Cd5S2Se3 (C2/m) (+6.75% shear strain between [100] and [010]) was studied in DFT-r2SCAN, where its calculated bandgap energy equals 0.00 eV.
A sheet of MgI2 was studied in HSE06@PBE, where its calculated bandgap energy equals 4.61 eV.
In2GaAlS6 (R3) (at 2 GPa) was studied in HSE06@PBE, where its calculated bandgap energy equals 1.76 eV.
Experimentally, W0.5Mo0.5S2 (alloy, P63/mmc) has a band gap of 1.4 eV (photoluminescence at ambient conditions). ordered W₀.₅Mo₀.₅S₂ (P6̄m2, hexagonal) was studied in DFT-r2SCAN, where its calculated bandgap energy equals 0.92 eV.
In experiments on SnS2 (P63mc), the band gap is 2.22 eV (4-layer polytype, optical absorption). Within DFT-r2SCAN, 4H-SnS2 (P63mc) is found to have a calculated bandgap energy of 1.39 eV.
Experiment gives La2O3 (P-3m1) a band gap of 5.8 eV (hexagonal). Within vdW-DF, hexagonal lanthanum oxide (P3̄m1, trigonal) is found to have a calculated bandgap energy of 3.88 eV.
Within DFT-PBEsol, Ti₄CoAlN₂ (P6̄m2, hexagonal) (-3% uniaxial deformation along [0001]) is found to have a calculated bandgap energy of 0.00 eV.
InYSc₂N₄ (Pmm2, orthorhombic) was studied in DFT-PBE, where its calculated bandgap energy equals 0.89 eV.